Simulation summary

scandium vanadate [P2/c, monoclinic], neutral vanadium vacancy, 48-atom simulation cell
functional: HSE
calculated widest band gap in the vicinity of the Fermi level: 2.127 eV
calculated E_gap (HOMO-LUMO): 2.127 eV
total spin moment m_s of the cell: 5 μB
largest local magnetic moment (spin contribution): 1.349 μB
lab value: undoped ScVO4 (I41/amd): optical gap = 3.49 eV (77 K, lowest band of the luminescence excitation spectrum)

AgCu9 [Pmmm, orthorhombic], (110) facet, 8.3-Å-thick slab
functional: WC
electron work function: 4.7 eV

FeZn2 [I4/mmm], (110) surface, 3.6 Å film
functional: GGA-PBEsol
total magnetic moment per atom: 0.8 μB per atom

HfSn2GeO8 [Immm]
functional: r²SCAN
calculated bandgap: 2.2 eV

MgPbSe6Sn4 [P2/m, monoclinic], neutral selenium vacancy (site 4 of 4), 24-site supercell, all Δμ = 0 relative to the elemental phases
functional: PET-MAD-S 1.6 (machine-learned potential)
ΔE_f: 2.1 eV

Co2Ni3Pd3 [P2/m, monoclinic]
functional: MACE-MPA-0 (machine-learned potential)
shear sound speed (polycrystalline): 2.817 km s⁻¹
Debye characteristic temperature from elastic data: 401.2 K

Cr4Mo3V2 [P-3m1, trigonal], (10-10) facet, 3.6-Å-thick slab
functional: HSE
remark: doubtful: it includes the strain energy of another functional's geometry
surface energy σ: 3.3 J m⁻²

cinnabar-type mercury telluride, mercury-site platinum, 1 of 12 replaced
functional: rVV10
remark: doubtful: it includes the strain energy of another functional's geometry
substitution energy: 0.2 eV

Zr3IrRh2Zn3 [P-62m], (10-10) surface, 12.6 Å film
functional: r²SCAN
DOS within ~0.2 eV of E_F: 0.726 states/eV per atom

BaIn2Mg2Sr2 [R-3m, rhombohedral], (11-20) facet, 5.2-Å-thick slab
functional: AM05
electron affinity (EA): 1.7 eV

Zn2Si2PAs3 [C2], S substituting for P, 1 in 4
functional: mTASK
calculated widest band gap in the vicinity of the Fermi level: 1.730 eV
calculated E_gap (HOMO-LUMO): 0.000 eV

HgZnSe2 [I-42d], (110) surface, 4.2 Å film
functional: r²SCAN
electron affinity (EA): 3.9 eV

Ca2IrSn8 [P4/mmm, tetragonal], calcium-site strontium, 1 of 8 replaced
functional: mBEEF
remark: doubtful: it includes the strain energy of another functional's geometry
substitution energy: 0.0 eV

SiTaTi [P31m, trigonal], neutral tantalum-on-titanium antisite defect, 27-atom simulation cell
functional: HSE
DOS within ~0.4 eV of E_F: 0.642 states/eV per atom

SrAu2SiSe4 [I222], (010) surface, 15.4 Å film
functional: HSE
electron affinity (EA): 3.7 eV

NiSi3Sr2 [Pmm2, orthorhombic]
functional: SCAN
DOS within ~0.4 eV of E_F: 0.380 states/eV per atom

CaInF6 [Fm-3m], (001) surface, 12.9 Å film
functional: r2SCAN+D3(BJ)
surface energy σ: 0.3 J m⁻²

GePt2 [Pnma, orthorhombic]
functional: r²SCAN
ΔH_f: -0.4 eV/atom

Ge4La2PdRh [Pm, monoclinic], neutral lanthanum vacancy (next to 10 Ge, 4 Pd and 1 Rh), 32-atom simulation cell
functional: GGA-PBEsol
DOS within ~0.4 eV of E_F: 0.514 states/eV per atom

CaIn4NaNi4 [P-1, triclinic]
functional: GAM
ΔH_f: 0.1 eV/atom

NaCrF6 [Fm-3m], (001) surface, 4.1 Å film
functional: GGA-PBEsol
total magnetic moment per atom: 0.1 μB per atom

Pd4Ni, (001) film, about 9 Å thick ({100} on the underlying cubic axes)
functional: LDA
electron work function: 5.5 eV

ordered RbSr0.5Ca0.5As [P-4m2, tetragonal], arsenic-site antimony, 1 of 8 replaced
functional: r²SCAN
substitution energy: 0.1 eV

MoNbTa2Te8 [Imm2, orthorhombic], tellurium-site phosphorus (site 4 of 4), x_P = 6.25%
functional: r2SCAN+rVV10
remark: doubtful: the cells may differ in a second way, such as a distortion that only some of them made, so their differences needn't come from the stated change
DOS within ~0.4 eV of E_F: 0.551 states/eV per atom

Pd2Au2Ag3 [C2/m], (110) surface, 7.3 Å film
functional: HSE
calculated bandgap: 0.0 eV

GeHfRu2 [Fm-3m, cubic], (110) facet, 4.4-Å-thick slab
functional: HSE12s
remark: doubtful: it includes the strain energy of another functional's geometry
surface energy σ: 2.3 J m⁻²

MgZr2 [C2/m, monoclinic], zirconium-site scandium, 1 of 24 replaced
functional: BEEF-vdW
DOS within ~0.4 eV of E_F: 0.874 states/eV per atom

AgAu6Ba2Zn [C2/m, monoclinic]
functional: MACE-MPA-0 (machine-learned potential)
remark: doubtful
frequency of the lowest Γ-point optical mode (negative values denote imaginary frequencies): 25.29 cm⁻¹

YAuAl [Pnma], Pt substituting for Au, 1 in 8
functional: r²SCAN
substitution energy: -1.0 eV

AsCdSbSr2 [Cmc21, orthorhombic], antimony-site silicon, 1 of 6 replaced
functional: LAK
remark: doubtful: it includes the strain energy of another functional's geometry
substitution energy: 2.2 eV

ordered Mg0.5Cd0.5SiP2 [I-4, tetragonal], cadmium-site mercury, 1 of 4 replaced
functional: GGA-PBEsol
substitution energy: 0.4 eV

germanium telluride, freestanding sheet
functional: r²SCAN
remark: doubtful
ionization energy: 5.6 eV